When an erbium-on-gadolinium substitution in perovskite gadolinium scandate (1/8 substitution) is calculated with hybrid DFT (HSE06) (remark: doubtful), the calculated widest gap near the Fermi level is 5.711 eV.
We ran DFT (r2SCAN) on LiScPb2O6 (R3) and found that its calculated widest gap near the Fermi level is 1.674 eV and its calculated gap between filled and empty levels is 1.521 eV.
When a neutral vacant selenium site in a sheet of TeSe2 (supercell of 36 atoms) is calculated with HSE12 (remark: doubtful: the cells may differ in a second way, such as a distortion that only some of them made, so their differences needn't come from the stated change), the calculated widest gap near the Fermi level is 1.462 eV and the calculated gap between filled and empty levels is 1.462 eV.
In experiments on SnO2 (Pbcn), the band gap is 3.74 eV (film, optical transmission). When a lithium-on-tin substitution in α-PbO2-type tin dioxide (Pbcn) (1/16 substitution) is calculated with hybrid DFT (HSE06), the calculated widest gap near the Fermi level is 1.883 eV, the calculated gap between filled and empty levels is 1.883 eV, the net spin moment of the cell is 3 μB and the largest spin moment on one atom is 0.836 μB.
When a gold-on-silver substitution in Ag2SiTe3 (Cm) (1/12 substitution) is calculated with DFT-PBEsol, the calculated widest gap near the Fermi level is 0.367 eV and the calculated gap between filled and empty levels is 0.367 eV.
When a selenium-on-sulfur substitution in a sheet of zirconium disulfide (5.56% Se-doped) is calculated with HISS, the calculated widest gap near the Fermi level is 2.490 eV and the calculated gap between filled and empty levels is 2.490 eV.
We ran rev-vdW-DF2 on K2B2Se7 (P-1) and found that its calculated widest gap near the Fermi level is 1.670 eV and its calculated gap between filled and empty levels is 1.670 eV.
We ran r²SCANh on Lu substituting for Zr (site 1 of 2) in Ba2Zr3O8 (C2/m) (1 in 6) (remark: doubtful: the cell isn't fully relaxed) and found that its calculated widest gap near the Fermi level is 4.610 eV, its net spin moment of the cell is 1 μB and its largest spin moment on one atom is 0.197 μB.
Experimentally, undoped As2Te3 (monoclinic, C2/m) has a band gap of 1.0 eV (0 K). When an aluminum-on-arsenic substitution (3-fold site) in monoclinic arsenic telluride (1/12 substitution) is calculated with GW (G₀W₀@HSE06) (remark: doubtful: the step to a band edge, which was taken from another method's bands, may not hold here), the calculated widest gap near the Fermi level is 0.899 eV and the calculated gap between filled and empty levels is 0.899 eV.
Measurements on undoped Zn3V2O8 (Cmce) find a band gap of 2.96 eV (powder, UV-vis absorption edge with integrating sphere). We ran hybrid DFT (HSE06) on a tin-on-vanadium substitution in alpha-zinc orthovanadate (1/4 substitution) and found that its calculated widest gap near the Fermi level is 3.441 eV, its calculated gap between filled and empty levels is 0.455 eV, its net spin moment of the cell is 1 μB and its largest spin moment on one atom is 0.323 μB.
We ran hybrid DFT (HSE06) on neutral interstitial hydrogen in ordered InP0.25As0.75 (Pm) (supercell of 32 atoms) and found that its calculated widest gap near the Fermi level is 0.584 eV and its calculated gap between filled and empty levels is 0.000 eV.
When a neutral H interstitial in CdMnBr4 (R-3m) (24-atom cell) is calculated with HSEsol, the calculated widest gap near the Fermi level is 2.688 eV, the calculated gap between filled and empty levels is 2.688 eV, the net spin moment of the cell is 19 μB and the largest spin moment on one atom is 4.572 μB.
We ran hybrid DFT (HSE06) on a hafnium-on-tantalum substitution (site 2 of 2) in lanthanum lutetium tantalum oxide LaLuTa2O8 (P2) (1/4 substitution) and found that its calculated widest gap near the Fermi level is 4.305 eV, its calculated gap between filled and empty levels is 0.787 eV, its net spin moment of the cell is 1 μB and its largest spin moment on one atom is 0.396 μB.
Measurements on undoped ZnTiO3 (R-3) find a band gap of 3.1 eV. When an iridium-on-titanium substitution in ilmenite-type zinc metatitanate (R-3) (25% Ir-doped) is calculated with hybrid DFT (HSE06) (remark: doubtful: the cells may be in different spin or electronic states, so their differences needn't come from the stated change), the calculated widest gap near the Fermi level is 2.289 eV and the calculated gap between filled and empty levels is 0.000 eV.
Measurements on undoped WS2 (2H, P63/mmc) find a band gap of 1.35 eV (bulk). When a selenium-on-sulfur substitution in 2H-tungsten disulfide (P6_3/mmc) (1/16 substitution) is calculated with r²SCAN+D3(BJ), the calculated widest gap near the Fermi level is 1.099 eV and the calculated gap between filled and empty levels is 1.099 eV.
We ran HISS on a neutral arsenic-on-antimony antisite in In7As5Sb2 (I-4m2) (supercell of 28 atoms) and found that its calculated widest gap near the Fermi level is 0.375 eV and its calculated gap between filled and empty levels is 0.375 eV.
When Cr substituting for Sc in wolframite-type ScTaO4 (P2/c) (1 in 4) is calculated with DD-PBE0, the calculated widest gap near the Fermi level is 4.774 eV, the calculated gap between filled and empty levels is 4.774 eV, the net spin moment of the cell is 3 μB and the largest spin moment on one atom is 2.620 μB.
When a neutral Sb-on-P antisite (site 2 of 3) in In7P3As3Sb (Imm2) (28-atom cell) is calculated with r²SCAN0, the calculated widest gap near the Fermi level is 1.278 eV and the calculated gap between filled and empty levels is 1.278 eV.
We ran mBJ on Al4In2PSb5 (P1) and found that its calculated widest gap near the Fermi level is 0.951 eV and its calculated gap between filled and empty levels is 0.951 eV.
When KTaO3 (Pm-3m) is measured, the band gap is 3.6 eV (n-type). We ran hybrid DFT (HSE06) on a neutral Li interstitial in KTaO3 (R-3) (40-atom cell) and found that its calculated widest gap near the Fermi level is 5.391 eV and its calculated gap between filled and empty levels is 0.000 eV.
When SnTiSSe3 (P3m1) is calculated with HSE06+D3(BJ), the calculated widest gap near the Fermi level is 0.499 eV and the calculated gap between filled and empty levels is 0.499 eV.
We ran DD-PBE0 on a neutral gallium-on-scandium antisite in ordered Sc0.5Ga0.5N (R-3m) (supercell of 28 atoms) and found that its calculated widest gap near the Fermi level is 2.555 eV and its calculated gap between filled and empty levels is 2.555 eV.
When a cadmium-on-yttrium substitution in yttrium orthoaluminate (Pnma) (1/8 substitution) is calculated with hybrid DFT (HSE06), the calculated widest gap near the Fermi level is 5.973 eV, the calculated gap between filled and empty levels is 0.219 eV, the net spin moment of the cell is 1 μB and the largest spin moment on one atom is 0.314 μB.
When a neutral Au vacancy in Cs3KAu2P2 (Pm) (32-atom cell) is calculated with hybrid DFT (HSE06), the calculated widest gap near the Fermi level is 0.959 eV, the calculated gap between filled and empty levels is 0.151 eV, the net spin moment of the cell is 1 μB and the largest spin moment on one atom is 0.354 μB.